DFT results

crystal & space group & system & experiment & theory & remark & result \\
\hline
BaSrZr2O6 & Amm2, orthorhombic & uniaxial strain ∥ [010]: -0.75% & - & rigid-ion Morse (force field) & doubtful & volume per atom 15 Å³ per atom \\
Y2MgSe4 & Fd-3m, cubic & - & - & HSE06 hybrid DFT & - & calculated smallest direct gap 2.214 eV \\
Ba3ZrNb2O9 & P-3m1, trigonal & - & - & DFT (PBEsol) & without LO-TO splitting & highest-frequency Γ mode without LO–TO splitting 713 cm-1 \\
In3GaSe4 & I-42m, tetragonal & - & - & CHGNet 0.3.0 (machine-learned potential) & - & volume per atom 28 Å³ per atom \\
MgIn & Pm-3m & - & - & r2SCAN meta-GGA & without LO-TO splitting & highest-frequency Γ mode without LO–TO splitting 179 cm-1 \\
NbWS3Te & P3m1 & - & - & PBE+D3(BJ) & - & lattice parameter a 3.229 angstrom; c 12.73 angstrom; density 7.231 g/cm³; nearest-neighbor distance averaged over all atoms 2.498 angstrom; shortest Te–X distance (X in the first shell) 2.865 angstrom; longest Te bond length in the first coordination shell 2.865 angstrom \\
Mn2HgCd & Fm-3m & -1.2% uniaxial strain along [111] & - & DFT-LDA & - & total magnetic moment per atom 0.0 μ_B/atom \\
aurous sulfide (Au2S) & Pn-3m, cubic & under an applied pressure of 6 GPa & - & r2SCAN meta-GGA & - & calculated smallest direct gap 2.140 eV \\
AlAsO4 & P3121 & - & - & HSE06@PBE & - & calculated VBM–CBM gap 5.7 eV \\
KScTi2O6 & I-42m, tetragonal & - & - & DFT (PBEsol) & - & lattice parameter a 5.282 angstrom; c 7.787 angstrom; density 4.216 g/cm³; nearest-neighbor distance averaged over all atoms 2.038 angstrom \\
hafnium trichloride (HfCl3) & C2/m, monoclinic & - & - & DFT-LDA & doubtful: it includes the strain energy of another functional's geometry & total-energy difference E − E_P-31m -3.60 meV/atom \\
copper(II) oxide (CuO) & P4_2/mmc, tetragonal & under biaxial strain of +0.8% in the (001) plane & - & DFT (PBE) & - & calculated VBM–CBM gap 0.0 eV \\
TiCrI6 & R3 & - & - & DFT-LDA & - & max. atomic spin moment ms 3.319 μB \\
InGaAlSb3 & Imm2 & - & - & HSE06@PBE & - & calculated smallest direct gap 0.876 eV \\
platinum silicide (PtSi) & F-43m, cubic & - & PtSi (Pnma): volume 14.95 Å³/atom (diffraction) & revTPSS & - & volume per atom 19 Å³ per atom \\
TaNb4CN4 & Amm2, orthorhombic & - & - & r2SCAN meta-GGA & - & lattice parameter a 2.872 angstrom; unit cell dimension b 2.971 angstrom; c 25.71 angstrom; density 9.395 g/cm³; nearest-neighbor distance averaged over all atoms 2.225 angstrom; shortest N–X distance (X in the first shell) 2.196 angstrom \\
NbW2MoSe8 & P-6m2, hexagonal & - & - & GFN1-xTB (tight binding) & - & volume per atom 19 Å³ per atom \\
Cd2SeTe & P4/mmm, tetragonal & - & - & DFT (PBEsol) & - & lowest optical-branch frequency at the BZ center (negative for an imaginary mode) 15.20 cm-1 \\
beta-platinum(IV) oxide & - & under biaxial strain of -1.2% in the (001) plane & - & PET-OMat-S (machine-learned potential) & - & volume per atom 11 Å³ per atom \\
TiNbSe4 & Cmmm & - & - & DFT (PBEsol) & - & volume per atom 22 Å³ per atom \\
Au9InSn2 & P2, monoclinic & under biaxial strain of +2.4% in the (001) plane & - & DFT (PBEsol) & - & DOS within ~0.4 eV of EF 0.322 states/eV per atom; mean in-plane normal stress in the tension-positive convention 1.923 GPa \\
Hf2WVO8 & Cmmm, orthorhombic & - & - & PET-OMat-S (machine-learned potential) & without LO-TO splitting & highest-frequency Γ mode without LO–TO splitting 772 cm-1 \\
NbMoS4 & P-3m1, trigonal & ε_biax = +1.6% in the (0001) plane, all other strains zero & - & optB88-vdW & doubtful: the average over energy may be far from the value at the Fermi level itself, and can even change the other way & DOS within ~0.4 eV of EF 0.365 states/eV per atom \\
antimony(III) sulfide (Sb2S3) & - & two-dimensional crystal & - & PET-OMAD-S (machine-learned potential) & - & mean in-plane stiffness (2D Young's modulus) 50.97 N/m \\